compound	symmetry	case	method	remark	result	lab value
Li3LuBi2	P-3m1	-	hybrid DFT (HSE06)	-	average DOS within approximately ±0.2 eV of the Fermi level 0.039 states/eV per atom	-
trinickel nitride (Ni3N)	P6322	-	HISS	-	average DOS within approximately ±0.2 eV of the Fermi level 0.308 states/eV per atom	-
V2Re7	P-3m1	-	optB88-vdW	-	average DOS within approximately ±0.2 eV of the Fermi level 0.856 states/eV per atom	-
TaPd	P4/nmm	-	WC	-	average DOS within approximately ±0.2 eV of the Fermi level 0.560 states/eV per atom; average vF 4.446 10⁵ m/s	-
PdHg6	R-3m	-	DFT (r2SCAN)	-	average DOS within approximately ±0.2 eV of the Fermi level 0.320 states/eV per atom	-
CaInSb	P63/mmc	P = 2 GPa	DFT (PBEsol)	-	average DOS within approximately ±0.2 eV of the Fermi level 0.521 states/eV per atom	-
Ti5Rh4Pt	P4/mmm	-	DFT (r2SCAN)	-	average DOS within approximately ±0.2 eV of the Fermi level 1.074 states/eV per atom	-
Pt3CuGe6	R-3m	under uniaxial strain of +3% in the [0001] direction, other dimensions fixed	DFT (r2SCAN)	-	average DOS within approximately ±0.2 eV of the Fermi level 0.334 states/eV per atom; strain energy Es 9.968 meV atom⁻¹; uniaxial tensile stress (negative in compression) 6.014 GPa	-
Cu3Ni2AgIn2	R3m	-	DFT (PBEsol)	-	average DOS within approximately ±0.2 eV of the Fermi level 0.426 states/eV per atom	-
TiTaRh5Pt	Pmm2	-	MS-B86bl	-	average DOS within approximately ±0.2 eV of the Fermi level 0.463 states/eV per atom	-
CaMgSb	I4/mmm	-	DFT (PBEsol)	-	average DOS within approximately ±0.2 eV of the Fermi level 0.256 states/eV per atom	-
GeSi6C	Amm2	+1.5% uniaxial strain along [001], other dimensions held	optB88-vdW	-	average DOS within approximately ±0.2 eV of the Fermi level 0.071 states/eV per atom	-
CuTi4Al5	P4/mmm	-	r²SCAN+SOC	-	average DOS within approximately ±0.2 eV of the Fermi level 0.653 states/eV per atom	-
titanium (Ti)	P6/mmm	-	WC	doubtful: the average over energy may be far from the value at the Fermi level itself, and can even change the other way	average DOS within approximately ±0.2 eV of the Fermi level 1.018 states/eV per atom	-
MgSc3O	Pm-3m	-	revTPSS	-	average DOS within approximately ±0.2 eV of the Fermi level 0.542 states/eV per atom	-
NaAc2FeSe6	Fm-3m	-	r²SCAN+rVV10	-	average DOS within approximately ±0.2 eV of the Fermi level 0.429 states/eV per atom; largest atomic spin magnetic moment 2.885 μB	-
CsCl-type uranium monobismuthide	-	-	PBEsol+SOC	-	average DOS within approximately ±0.2 eV of the Fermi level 2.378 states/eV per atom; largest atomic spin magnetic moment 2.316 μB; largest absolute orbital contribution to an atom's magnetic moment 2.318 μB	UBi (Fm-3m): ordered moment 3 μB (for U)
Co3CuAl4	P2/m	-	DFT (LDA)	-	average DOS within approximately ±0.2 eV of the Fermi level 0.537 states/eV per atom	-
columbium carbide (NbC)	P-6m2	under uniaxial strain of +1.6% in the [0001] direction, other dimensions fixed	hybrid DFT (HSE06)	-	average DOS within approximately ±0.2 eV of the Fermi level 0.615 states/eV per atom	-
NbPt2S4Te2	C2/m	in the VPt2S4Te2 lattice	r²SCAN+D3(BJ)	-	average DOS within approximately ±0.2 eV of the Fermi level 0.492 states/eV per atom	-
ScNbRuIn	P4mm	-	DFT (r2SCAN)	-	average DOS within approximately ±0.2 eV of the Fermi level 0.749 states/eV per atom; average vF 2.521 10⁵ m/s	-
ZrTiZnGa	I-4m2	-3.6% equibiaxial strain in (001)	DFT (PBEsol)	-	average DOS within approximately ±0.2 eV of the Fermi level 0.754 states/eV per atom; average vF 3.916 10⁵ m/s; strain energy Es 19.76 meV atom⁻¹; average in-plane stress (tensile positive) -5.474 GPa	-
Co3PtGe4	C2/m	in the Co3NiGe4 lattice	BEEF-vdW	-	average DOS within approximately ±0.2 eV of the Fermi level 0.456 states/eV per atom	-
dicobalt boride (Co2B)	P63/mmc	-	SCAN	-	average DOS within approximately ±0.2 eV of the Fermi level 0.430 states/eV per atom; spin polarization ratio near the Fermi energy 0.77 %; largest atomic spin magnetic moment 1.328 μB	Co2B (I4/mcm): ordered moment 0.764 μB (for Co, saturation magnetization)
Hf3Pd5	P4/mmm	-	MS2	-	average DOS within approximately ±0.2 eV of the Fermi level 0.481 states/eV per atom	-
Pt6PbAl	P4/mmm	-	hybrid DFT (HSE06)	-	average DOS within approximately ±0.2 eV of the Fermi level 0.344 states/eV per atom	-
AlAuB4	P6/mmm	P = 3 GPa	DFT (r2SCAN)	-	average DOS within approximately ±0.2 eV of the Fermi level 0.139 states/eV per atom	-
Sc3GeN	Pm-3m	P = 3 GPa	HSE12	-	average DOS within approximately ±0.2 eV of the Fermi level 0.413 states/eV per atom	-
Hf2Ir2Co2InGa	P-4m2	+1% equibiaxial strain in (001)	DFT (r2SCAN)	-	average DOS within approximately ±0.2 eV of the Fermi level 0.583 states/eV per atom; strain energy Es 3.182 meV atom⁻¹; average in-plane stress (tensile positive) 3.461 GPa	-
Sn6SiGe3	Imm2	P = 2 GPa	DFT (PBEsol)	-	average DOS within approximately ±0.2 eV of the Fermi level 0.102 states/eV per atom	-
Co3Ni5	Pmm2	-	MS0	-	average DOS within approximately ±0.2 eV of the Fermi level 0.759 states/eV per atom; spin polarization ratio near the Fermi energy -60.25 %; largest atomic spin magnetic moment 1.931 μB	-
Au9Li	Pmmm	-	DFT (r2SCAN)	-	average DOS within approximately ±0.2 eV of the Fermi level 0.267 states/eV per atom	-